First-principles data

Within DFT (PBEsol), the (100) surface of MnVO4 (Cmmm) (9.4 Å film) is found to have a magnetic moment of 0.61 μB per atom.

Within DFT (PBEsol), Co2PtAl (I4/mmm) is found to have a magnetic moment of 0.67 μB per atom.

Within DFT-LDA, a TiVO4(010) slab (Cmmm) (6.5 Å thick layer) is found to have a magnetic moment of 0.17 μB per atom.

Within DFT (PBE), the (110) surface of CePdBi (F-43m) (4.9 Å film) is found to have a magnetic moment of 0.33 μB per atom.

MgMn6SnGe5 (P-6m2) was studied in r2SCAN+rVV10, where its magnetic moment equals 1.14 μB per atom.

Within DFT (PBEsol), the (001) surface of RbFeS2 (C2/c) (4.8 Å film) is found to have a magnetic moment of 0.73 μB per atom.

an ilmenite NiTiO3(0001) slab (4.6 Å thick layer) was studied in DFT (PBE), where its magnetic moment equals 0.40 μB per atom.

Within DFT (PBE), the (001) surface of VO2(B) (C2/m) (12.3 Å film) is found to have a magnetic moment of 0.33 μB per atom.

Nd2SbO2 (I4/mmm) was studied in DFT (PBE), where its magnetic moment equals 1.22 μB per atom.

Within DFT (PBE), a FeNi(11-20) slab (P-6m2) (5.0 Å thick layer) is found to have a magnetic moment of 1.80 μB per atom.

MnGe (P213) was studied in DFT (PBE), where its magnetic moment equals 0.99 μB per atom. Measurements on MnGe (P213) find a saturation moment per atom of 1 μB (cubic B20 (FeSi type), ceramic, high-field magnetisation).

K5NaMnCl8 (Immm) was studied in HSE06 hybrid DFT, where its magnetic moment equals 0.33 μB per atom.

Within r2SCAN meta-GGA, ilmenite TiFeO3 (R-3) is found to have a magnetic moment of 0.80 μB per atom.

Ni2SiO4 spinel was studied in PW91, where its magnetic moment equals 0.57 μB per atom.

GdSc2InO6 (P-3m1) was studied in DFT (PBE), where its magnetic moment equals 0.70 μB per atom.

Within DFT (PBEsol), the (001) surface of MnAu2 (I4/mmm) (4.3 Å film) is found to have a magnetic moment of 1.49 μB per atom.